DFT results

PET-OMAD-S (machine-learned potential) gives CdInPS (R3m, no. 160) (remark: without LO-TO splitting) a top zone-centre optical mode of 312 1/cm.

DFT-PBEsol gives NiZrF₆ (Fm3̄m, no. 225) a net magnetization of 0.25 Bohr magnetons per atom.

PET-OMat-S (machine-learned potential) predicts that TaCrC (P3m1) (+1.5% biaxial strain in the (11-20) plane) has a lowest optical phonon frequency at Γ (imaginary shown as negative) of 157.7 1/cm.

LAK gives InBAl₂Sb₄ (I4̄, no. 82) a calculated minimum direct energy gap of 0.987 eV.

PET-OMat-S (machine-learned potential) gives MgGeTe₂ (R3̄m, no. 166) a V/N of 27.1 A^3/atom.

r2SCAN+D3(BJ) gives InAl4P3As2 (I-4m2) a calculated minimum direct energy gap of 1.540 eV.

DFT-HSE06 gives Pb₆HfO₈ (Fm3̄m, no. 225) (remark: without LO-TO splitting) a top zone-centre optical mode of 568 1/cm.

DFT-PBEsol gives Mo₃Ru₂Cu (P4/mmm, no. 123) a formation energy of 0.14 eV atom⁻¹.

PET-OMat-S (machine-learned potential) predicts that InGa4PBi4 (R3m) has a bulk modulus B0 of 36 GPa.

DFT-PBEsol gives Mg₂CrSO₈ (Amm2, no. 38) an aggregate shear-wave velocity VS of 3.823 km s⁻¹ and an elastic Debye temperature θD of 556.9 K.

r2SCAN+rVV10 predicts that α-GeSe (-0.5% (001) biaxial strain) has a strain energy of 0.202 meV atom⁻¹ and a ⟨σ∥⟩ (tension positive) of -0.266 GPa.

DFT-HSE06 gives NiAu₄Ag (P4/mmm, no. 123) (shear strain of +4.5% between the [100] and [001] directions) a calculated electronic band gap of 0.00 eV.

MS1 gives TiNi₃Al₂ (P4/mmm, no. 123) (remark: doubtful: it includes the strain energy of another functional's geometry) a formation energy of -0.61 eV atom⁻¹.

When HfSiO4 (amorphous) is measured, the band gap is 6.0 eV. DFT-HSE06 predicts that scheelite-type HfSiO₄ has a calculated electronic band gap of 6.65 eV.

SevenNet-0 (machine-learned potential) gives Mn2Fe2Ni (I4mm) (+1% uniaxial strain along [001], other dimensions held) (remark: without LO-TO splitting) a top zone-centre optical mode of 406 1/cm.

DFT-PBEsol predicts that Sc₂HfZnN (P4/mmm, no. 123) has an elastic constant C33 of 325.3 GPa, an elastic constant C44 of 89.99 GPa, a directionally averaged bare plasma frequency of 3.253 eV, a ħω_p,ab of 2.903 eV, a c-axis Drude plasma frequency of 3.859 eV and a direction-averaged ρλ of 19.95 10⁻¹⁶ Ω m².

DFT-PBEsol gives InAl4P5 (Imm2) (+4.5% shear strain between [100] and [001]) a static dielectric constant κ of 11.2.

r2SCAN+D3(BJ) gives TiSnPtS₆ (R3, no. 146) (+1.2% (0001) biaxial strain) (remark: doubtful: the cells may differ in a second way, such as a distortion that only some of them made, so their differences needn't come from the stated change; without LO-TO splitting) a top zone-centre optical mode of 327 1/cm.

r2SCAN+D3(BJ)-ATM predicts that Cu2GeS2Se (Imm2) (+0.5% biaxial strain in the (001) plane) has a V/N of 19.2 A^3/atom.

PET-MAD-S 1.6 (machine-learned potential) gives Na4BaAs2 (R-3m) a bulk modulus B0 of 27 GPa.

DFT-PBEsol gives Ba₂CaAu (Amm2, no. 38) a ν (Hill average) of 0.321, an isotropic aggregate VP of 2.250 km s⁻¹, an aggregate shear-wave velocity VS of 1.155 km s⁻¹ and an elastic Debye temperature θD of 111.1 K.

SCAN+rVV10 predicts that TaRuAs (F-43m) has a calculated electronic band gap of 0.56 eV.

DFT-r2SCAN gives Li₂Ba₂ZrSe₄S (Cm, no. 8) a density of 4.644 g/cc, a mean distance to the closest neighbouring atom of 2.660 Å, an a-axis lattice constant of 14.11 Å, a unit-cell parameter b of 4.152 Å, a unit cell dimension c of 10.14 Å and a ∠(a, c) of the conventional cell of 118.8 deg.

rVV10 predicts that Na₂ThBr₆ (P3̄1m, no. 162) has a V/N of 32.8 A^3/atom.

When AgAlS2 (I-42d) is measured, the band gap is 3.13 eV (single crystal, room-temperature gap). DSH predicts that AgAlS₂ (R3̄m, no. 166) has a calculated electronic band gap of 2.96 eV.

DFT-r2SCAN predicts that ScNbO₄ (F4̄3m, no. 216) has a V/N of 28.4 A^3/atom.

DFT-PBEsol gives Ti₄ZnCoN₂ (Amm2, no. 38) (-1.2% (010) biaxial strain) a D(E) averaged from about 0.2 eV below to about 0.2 eV above EF of 0.586 states/eV per atom, a strain energy of 4.674 meV atom⁻¹ and a ⟨σ∥⟩ (tension positive) of -5.375 GPa.

DFT-HSE06 gives La₂Sc₂Sn₂N (I4/mmm, no. 139) (lattice fixed to that of La₂Sc₂Ge₂N) a calculated electronic band gap of 0.00 eV.

MACE-MPA-0 (machine-learned potential) gives BaAu₂HfSe₃S (P1, no. 1) (remark: doubtful: it relaxed to a cell whose proportions differ from the given one's by over 8%) a lowest optical phonon frequency at Γ (imaginary shown as negative) of 30.96 1/cm.

WC gives MgZr₃Ti₂ (P4/mmm, no. 123) a V/N of 20.6 A^3/atom.

revPBE0+SOC gives BaCaAg₂As₂ (P3̄m1, no. 164) (-1% (112̄0) biaxial strain) a V/N of 25.2 A^3/atom.

DFT-HSE06 gives BaAu₂InSn (I4̄m2, no. 119) a calculated electronic band gap of 0.00 eV.